Calculated properties

Formula & Symmetry & Case & Theory & Result & expt. \\
\hline
CuAuAg7 & P312 & - & LDA & DOS within ~0.4 eV of EF 0.258 states/eV per atom & - \\
MgZr3 & Pmmn & neutral Mg vacancy, 32-atom cell & r²SCAN & DOS within ~0.4 eV of EF 1.101 states/eV per atom & - \\
ordered Mg0.5Cd0.25Zn0.25Se & Cm, #8 & - & GW (G₀W₀@PBEsol) & calculated widest DOS gap near the Fermi level EF 2.397 eV; calculated E_gap (HOMO-LUMO) 2.397 eV & - \\
TiNi5Cu2 (100) surface & I4/mmm, #139 & slab thickness = 7.2 Å & v2-sregTM & DOS within ~0.2 eV of EF 0.763 states/eV per atom & - \\
CaPdP & Amm2, #38 & - & PBEsol & DOS within ~0.4 eV of EF 0.431 states/eV per atom & - \\
YbRu2Si2 & - & slab cut parallel to the (100) plane, t ≈ 8 Å, outermost Ru atoms replaced with Au & LDA & work function 4.55 eV & - \\
CoNiAs (010) surface & Pnma, #62 & slab thickness = 3.5 Å & v2-sregTM & work function 4.50 eV & - \\
rocksalt lead monoselenide & - & point defect Ca_Pb, substituted fraction x = 1/16 & HSE06 & calculated widest DOS gap near the Fermi level EF 0.799 eV; calculated E_gap (HOMO-LUMO) 0.799 eV & undoped PbSe (Fm-3m): band gap 0.26 eV (295 K, optical absorption edge) \\